{"formula": "InAl3P2As2", "sg": "Pm", "case": "+0.8% biaxial strain in the (001) plane", "xc": "PBE+D3(BJ)", "computed smallest direct gap [eV]": 1.206}
{"formula": "hexagonal indium scandium oxide InScO₃", "sg": "P6₃/mmc", "xc": "PW91", "computed smallest direct gap [eV]": 2.223}
{"formula": "Bi₂Se₂Te", "case": "two-dimensional crystal, biaxial in-plane strain ε = +2%", "xc": "HSE06@PBE", "computed smallest direct gap [eV]": 1.732}
{"formula": "cubic perovskite CsCdF3", "sg": "Pm-3m", "case": "+3% biaxial strain in the (111) plane", "xc": "GW (G₀W₀@PBE)", "computed smallest direct gap [eV]": 6.742}
{"formula": "hexagonal antimony trisulfide (Sb₂S₃)", "sg": "P6₁", "case": "under 2 GPa pressure", "xc": "PBE", "computed smallest direct gap [eV]": 1.171, "experimental value": "Sb2S3 (Pnma) at ambient pressure: smallest direct gap = 1.72 eV (single crystal, optical absorption)"}
{"formula": "γ-CuBr", "sg": "F-43m", "case": "+2% biaxial strain in the (001) plane", "xc": "LDA", "computed smallest direct gap [eV]": 0.320, "experimental value": "unstrained CuBr (F-43m): optical gap = 2.97 eV (the lowest exciton, extrapolated to 0 K)"}
{"formula": "tungsten molybdenum sulfide WMoS₄", "case": "two-dimensional crystal, biaxial in-plane strain ε = +1.5%", "xc": "HSEsol", "computed smallest direct gap [eV]": 2.213}
{"formula": "rhombohedral magnesium zinc tin oxide MgZnSn₂O₆", "sg": "R3", "case": "constrained to the CdZnSn₂O₆ lattice", "xc": "HSE06", "computed smallest direct gap [eV]": 3.300}
{"formula": "monoclinic magnesium zinc sulfide Mg₃ZnS₄", "sg": "C2/m", "xc": "HSE06@PBE", "computed smallest direct gap [eV]": 3.031}
{"formula": "SiGe11", "sg": "P3m1", "xc": "HSEsol", "remark": "doubtful: the step to a band edge, which was taken from another method's bands, may not hold here", "computed smallest direct gap [eV]": 0.151}
{"formula": "CdZn3S4", "sg": "P3m1", "xc": "HSE06@PBE", "computed smallest direct gap [eV]": 2.689, "experimental value": "Cd0.25Zn0.75S (alloy, P63mc): band gap = 3.2 eV (film, optical absorption)"}
{"formula": "tetragonal thallium lithium bismuth chloride Tl₂LiBiCl₆", "sg": "P4/mmm", "xc": "HSE06@PBE", "computed smallest direct gap [eV]": 2.166}
{"formula": "MgZnSe2", "sg": "P63mc", "case": "at 2 GPa", "xc": "GLLB-SC", "computed smallest direct gap [eV]": 3.232}
{"formula": "magnesium indium selenide (MgIn₂Se₄)", "case": "two-dimensional crystal", "xc": "HSE06@PBE", "computed smallest direct gap [eV]": 1.668}
{"formula": "AlGa3O6", "sg": "Cm", "case": "+2% biaxial strain in the (010) plane, other dimensions held", "xc": "TPSS", "computed smallest direct gap [eV]": 2.582, "experimental value": "Al0.5Ga1.5O3 (alloy, monoclinic beta, C2/m): band gap = 5.15 eV (film, XPS energy loss onset)"}
{"formula": "Sc2InYN4", "sg": "Cmmm", "xc": "r2SCAN", "computed smallest direct gap [eV]": 1.186}
{"formula": "HgBi2TiO6", "sg": "P4mm", "case": "at 6 GPa", "xc": "B3LYP", "computed smallest direct gap [eV]": 3.705}
{"formula": "monoclinic HfSi₃O₈", "sg": "P2", "case": "+1.5% isotropic strain within the (001) plane", "xc": "r2SCAN", "computed smallest direct gap [eV]": 5.352}
{"formula": "orthorhombic Cd₄SeTe₃", "sg": "Pmm2", "xc": "HSE06@PBE", "computed smallest direct gap [eV]": 1.201}
{"formula": "rhombohedral molybdenum diselenide (MoSe₂)", "sg": "R3m", "case": "constrained to the MoS₂ lattice", "xc": "HSE06", "computed smallest direct gap [eV]": 2.073, "experimental value": "unstrained MoSe2 (2H, P63/mmc): smallest direct gap = 1.69 eV (single crystal, 77 K, A exciton series limit, E perpendicular to c, exciton absorption series)"}
{"formula": "trigonal cadmium mercury sulfide CdHg₄S₅", "sg": "P3m1", "xc": "MS2", "remark": "doubtful: the gap is so narrow that the bands may be crossed or inverted", "computed smallest direct gap [eV]": 0.018}
{"formula": "rutile germanium dioxide", "sg": "P4₂/mnm", "xc": "HSE06+D3(BJ)", "computed smallest direct gap [eV]": 3.533, "experimental value": "optical gap = 5.35 eV (rutile, direct-allowed transition)"}
{"formula": "rhombohedral Al₂SeS", "sg": "R3m", "case": "constrained to the Ga₂SeS lattice", "xc": "r²SCAN+D3(BJ)", "computed smallest direct gap [eV]": 2.800}
{"formula": "monoclinic scandium aluminum nitride ScAlN₂", "sg": "C2/m", "case": "-1.6% isotropic strain within the (010) plane", "xc": "PBE", "computed smallest direct gap [eV]": 1.701}
{"formula": "orthorhombic hafnium tin oxide HfSn₃O₈", "sg": "Pmmm", "case": "under +0.75% shear between [100] and [001]", "xc": "HSE06@PBE", "computed smallest direct gap [eV]": 3.045}
{"formula": "wurtzite indium nitride", "sg": "P6₃mc", "xc": "HSE06", "computed smallest direct gap [eV]": 0.554, "experimental value": "band gap = 0.7 eV (photoluminescence)"}
{"formula": "monoclinic indium gallium oxide InGa₃O₆", "sg": "Cm", "xc": "PBE", "computed smallest direct gap [eV]": 1.802, "experimental value": "In0.5Ga1.5O3 (alloy, monoclinic beta-Ga2O3 type (dominant), C2/m): band gap = 4.55 eV (film)"}
{"formula": "O1-nickel dioxide", "sg": "P3̄m1", "case": "+1% isotropic strain within the (0001) plane", "xc": "GW (G₀W₀@PBE)", "computed smallest direct gap [eV]": 1.690}
{"formula": "SnGe2SeTe2", "sg": "Cm", "xc": "PBEsol", "computed smallest direct gap [eV]": 0.347}
{"formula": "monoclinic Zr₂N₂O", "sg": "C2/m", "xc": "PBEsol", "computed smallest direct gap [eV]": 1.992}
{"formula": "Ruddlesden-Popper Zr₂Ba₃S₇", "sg": "I4/mmm", "case": "-0.8% isotropic strain within the (001) plane", "xc": "HSEsol", "computed smallest direct gap [eV]": 1.502, "experimental value": "unstrained Zr2Ba3S7 (P42/mnm): band gap = 1.28 eV (single crystal, 295 K, photoluminescence peak)"}
{"formula": "hexagonal lanthanum scandium aluminum oxide La₂ScAlO₆", "sg": "P6̄m2", "case": "constrained to the Y₂ScAlO₆ lattice", "xc": "HSE06", "computed smallest direct gap [eV]": 5.106}